DFT results

Q: What does MACE-MPA-0 (machine-learned potential) give for Mn2BiSbSe4I2 in Cm?
A: The Hill shear modulus is 15.97 GPa, the E_Hill is 40.49 GPa, the frequency of the highest optical mode at Γ in the computed cell is 201.5 cm⁻¹, the enthalpy of mixing ΔH_mix from the C2/m end members MnSbSe2I and MnBiSe2I is 0.964 meV/atom, the Poisson's ratio (Voigt–Reuss–Hill average) is 0.267 and the v_L (polycrystal) is 2.916 km/s.

Q: What does DFT (PBEsol) give for a neutral vacancy on the Te sublattice (V_Te) (next to 1 Bi and 2 Sb) in a sheet of Bi3SbSe2Te4 (pure-element reservoirs, 20-atom supercell)?
A: The E_form is 1.25 eV.

Task: estimate the r2SCAN+D3(BJ) result for Al3AsGa3P5 in Cm.
Answer: m_h* (harmonic average over directions) 0.280 m0

Task: estimate the rev-vdW-DF2 result for a neutral In interstitial (In_i) in In2MgSe4 in R-3m (pure-element reservoirs, 28-atom supercell).
Answer: E_form 1.39 eV

Q: What does rSCAN give for a (110)-oriented film of AlAs (thickness t ≈ 10 Å)?
A: The E_vac − E_CBM is 4.55 eV.

Task: estimate the HSE06@PBE result for a (10-10) slab of wurtzite AsGa (d_slab = 10.4 Å).
Answer: E_vac − E_CBM 3.58 eV
In the lab, AsGa (F-43m) shows an electron affinity of 4.07 eV (p-type).

Task: estimate the DFT (PBEsol) result for a (1 0 0) slab of MgO3Si in C2/m (d_slab = 15.5 Å).
Answer: E_vac − E_CBM 3.29 eV

Q: What does DFT (r2SCAN) give for InAlSeTe in P3m1?
A: The theoretical direct band gap is 0.803 eV.

Q: What does PET-MAD-S 1.6 (machine-learned potential) give for AuCuSn2 in P-3m1?
A: The average volume per atom is 20.7 Å3/atom.

Q: What does DFT (PBE) give for a (0 0 1) slab of Fe3Ni2 in C2/m (d_slab = 5.5 Å)?
A: The N(E) within ~0.2 eV of E_F is 1.084 states/eV per atom, the DOS spin polarization near E_F is -65.14 % and the maximum local spin moment is 2.752 μB.

Task: estimate the HSE06@PBE result for Ga5P2As3 in Imm2.
Answer: theoretical direct band gap 1.764 eV
In the lab, GaAs0.6P0.4 (alloy, F-43m) shows a band gap of 1.91 eV (300 K).

Q: What does MACE-MPA-0 (machine-learned potential) give for Co2Cu3 in Immm?
A: The average volume per atom is 11.5 Å3/atom.

Task: estimate the PET-MAD-S 1.6 (machine-learned potential) result for Ag2CdSn in P21/m.
Answer: bulk modulus B 70 GPa

Q: What does SevenNet-0 (machine-learned potential) give for the (110) surface of Rh in Fm-3m (4.0 Å film)?
A: The surface formation energy is 1.98 J m-2.

Q: What does DFT (r2SCAN) give for a (1 0 0) slab of BaGeLi2S4 in I-42m (d_slab = 6.7 Å)?
A: The E_vac − E_CBM is 3.25 eV.

Task: estimate the PBE+D3(BJ) result for neutral S on the Se site (S_Se) (next to 2 Sn and 1 Ta) in S2Se2SnTa in Pm (pure-element reservoirs, 24-atom supercell).
Answer: E_form -0.39 eV

Task: estimate the PET-OMat-S (machine-learned potential) result for the (11-20) surface of Pd2AgSn2 in P3m1 (6.7 Å film).
Answer: surface formation energy 0.74 J m-2

Q: What does HSEsol give for the (001) surface of rutile TiO2 in P42/mnm (4.4 Å film)?
A: The E_vac − E_CBM is 3.52 eV.
When TiO2 (rutile, P42/mnm) is measured, the electron affinity is 4 eV.

Q: What does DFT (PBEsol) give for a neutral vacancy on the Si sublattice (V_Si) (site 3 of 3) in GeSi5 in I-4m2 (30-atom simulation cell)?
A: The average displacement of first-nearest-neighbor atoms away from the defect site is -0.313 Å and the greatest distance moved by any host atom is 0.429 Å.

Task: estimate the PBE+D3(BJ) result for a freestanding sheet of BiSbSeTe2 in C2/m (2-layer).
Answer: ionization potential 4.89 eV

Q: What does DFT (PBEsol) give for a (0 0 1) slab of MnP-type CrP in Pnma (d_slab = 8.8 Å) (remark: doubtful)?
A: The E_vac − E_F is 4.91 eV.

Task: estimate the DFT (PBEsol) result for a (11-20) slab of ordered Hg0.5Zn0.5Te in R3m (d_slab = 4.4 Å).
Answer: theoretical VBM–CBM gap 1.65 eV

Task: estimate the DFT (PBEsol) result for PtSi2Ti in P21/m.
Answer: average volume per atom 15.3 Å3/atom

Task: estimate the PBE+D3(BJ) result for a neutral S vacancy in Pt2SSe3 in Pm (24-atom cell).
Answer: average displacement of first-nearest-neighbor atoms away from the defect site 0.006 Å and greatest distance moved by any host atom 0.091 Å

Q: What does DFT (r2SCAN) give for a (1 0 0) slab of rutile O2Sn (d_slab = 7.2 Å) (remark: doubtful: it includes the strain energy of another functional's geometry)?
A: The surface formation energy is 1.52 J m-2.

Task: estimate the rev-vdW-DF2 result for a sheet of CdPSe3 in R-3 (1 layer).
Answer: E_vac − E_CBM 4.50 eV

Q: What does LAK give for SiGe3C2O2S2 in P1?
A: The theoretical VBM–CBM gap is 2.37 eV.

Task: estimate the PBE+D3(BJ) result for NbS3SeSn in P3m1.
Answer: N(E) within ~0.4 eV of E_F 0.378 states/eV per atom

Task: estimate the MACE-MPA-0 (machine-learned potential) result for ordered ZrMo0.5W0.5O5 in Cm.
Answer: average volume per atom 14.5 Å3/atom

Q: What does DFT (PBEsol) give for Sb incorporated on the Sn sublattice (Sb_Sn) (site 2 of 3) in ordered Sn0.75Ge0.25O2 in P2 (1/6 substitution)?
A: The unit-cell parameter a is 4.682 Å, the b-axis lattice constant is 5.687 Å, the lattice constant c is 5.170 Å, the avg. dopant–NN distance (6 neighbors) is 2.030 Å and the ΔV/V (per-atom volumes) is 1.876 %.

Task: estimate the PBE+D3(BJ) result for the (10-10) surface of CuBi in P63/mmc (7.5 Å film).
Answer: N(E) within ~0.2 eV of E_F 0.291 states/eV per atom

Q: What does LAK give for Co2IrRuSi8 in Cmmm?
A: The theoretical VBM–CBM gap is 0.00 eV.